Simulation summary

formula; space group; case; measured; method; remark; result
ordered AuGe0.5Si0.5S2; #42; -; -; LDA; -; lowest optical phonon at the zone centre (negative if imaginary) -32.17 cm⁻¹
ordered Ga0.75Al0.25P0.25As0.75; #160; +2.4% biaxial strain parallel to (11-20); -; PET-OMAD-S (machine-learned potential); -; "energy relative to the unstrained cell 11.01 meV/atom; mean in-plane stress, positive in tension 3.259 GPa"
HfInLiPt; #216; -; -; PET-OMAD-S (machine-learned potential); -; volume 17 Å³ per atom
LiPSr; #129; -; -; r2SCAN; -; volume 22 Å³ per atom
Pt8Ga; I4/mmm; -; -; PBEsol; without LO-TO splitting; highest zone-center phonon frequency 182 cm⁻¹
MoNb2; #63; -; -; r2SCAN; -; "density 9.110 g/cm³; mean distance to the nearest neighbour 2.747 Å; lattice constant a 3.233 Å; lattice constant b 13.74 Å; lattice constant c 4.624 Å; mean distance from the Nb site to its 14 nearest neighbours 3.003 Å"
Cs3Po2Se2Ta; #42; -; -; PET-MAD-S 1.6 (machine-learned potential); without LO-TO splitting; highest zone-center phonon frequency 284 cm⁻¹
Ni2P2Sm; #69; +2% biaxial strain parallel to (001); -; HSE03; -; "density of states within about 0.4 eV of the Fermi level 0.423 states/eV per atom; largest spin moment on one atom 5.199 μB"
Ni3Sb; #221; -; -; HSEsol; -; theoretical band gap 0.0 eV
HgPb2S5Sn2; #8; -; -; TASK; doubtful; hole mass (harmonic mean over directions) 0.462 m_e
Au3BiSe4; #12; cell parameters taken from Ag3BiSe4; -; r2SCAN; -; density of states within about 0.2 eV of the Fermi level 0.269 states/eV per atom
BaCdGaPd; #160; cell parameters taken from BaPdInGa; -; r2SCAN+SOC; -; "density of states within about 0.2 eV of the Fermi level 0.558 states/eV per atom; mean Fermi velocity 5.264 10⁵ m/s"
AlZn3; #194; -; -; r2SCAN+SOC; -; formation energy 0.1 eV per atom
w-InN; -; +4.5% shear, axes [1-100] and [0001]; InN (F-43m): highest zone-centre phonon 457 cm⁻¹ (film, Raman scattering); LDA; without LO-TO splitting; highest zone-center phonon frequency 578 cm⁻¹
B3N2P; #119; -; -; HSE06; -; theoretical smallest direct gap 2.688 eV
CuF6Ge; #2; -1% biaxial strain parallel to (001); -; evGW@r2SCAN; -; theoretical band gap 9.4 eV
Br4Cl2Cs2Ti; #139; -; -; HSE06; -; theoretical smallest direct gap 2.614 eV
Cl5K2Sc; #123; -; -; SCAN+rVV10; -; formation energy -2.4 eV per atom
Ba3GaPd3Si2Zn3; #8; -; -; MACE-MPA-0 (machine-learned potential); -; lowest optical phonon at the zone centre (negative if imaginary) 44.57 cm⁻¹
Ag2SiTe3; #8; -; -; N12; -; volume 30 Å³ per atom
RuSi2Zr2; #71; -; -; r2SCAN+rVV10; -; formation energy -1.0 eV per atom
HfNi6Sc3Zr2; #12; +2% (001) biaxial strain, out-of-plane dimension fixed; -; r2SCAN+rVV10; -; "density of states within about 0.4 eV of the Fermi level 0.791 states/eV per atom; energy relative to the unstrained cell 10.84 meV/atom; mean in-plane stress, positive in tension 5.253 GPa"
Cs2S2Se; #36; -; -; r2SCAN; -; static dielectric constant 7
GeSeY2; #166; -; -; SOGGA; -; theoretical band gap 0.0 eV
SbScSe3; #11; -; -; PET-OMAD-S (machine-learned potential); without LO-TO splitting; highest zone-center phonon frequency 273 cm⁻¹
ordered Zr0.5Hf0.5GeSb; #99; -; -; PET-MAD-S 1.6 (machine-learned potential); -; "shear modulus (Hill average) 74.41 GPa; Young's modulus (Hill average) 175.2 GPa; elastic constant C11 152.7 GPa; elastic constant C12 62.20 GPa; elastic constant C13 45.29 GPa; elastic constant C33 206.8 GPa"
C3GaNb2Ti; #160; -; -; r2SCAN+SOC; -; density of states within about 0.2 eV of the Fermi level 0.643 states/eV per atom
Mo4PtRh3; #35; -; -; PET-OMat-S (machine-learned potential); -; lowest optical phonon at the zone centre (negative if imaginary) 107.5 cm⁻¹
Ti2Co3NiAl6; I4mm; -; -; HSE06; -; density of states within about 0.4 eV of the Fermi level 0.333 states/eV per atom
IrMn; #51; -; -; HSE06; "not the ground state; doubtful"; lowest optical phonon at the zone centre (negative if imaginary) 114.6 cm⁻¹
AgGaPd2Sr; #119; -; -; r2SCAN+rVV10; -; theoretical band gap 0.0 eV
CaSnTe2; #123; -; -; LDA; -; mean electron effective mass 0.10 electron masses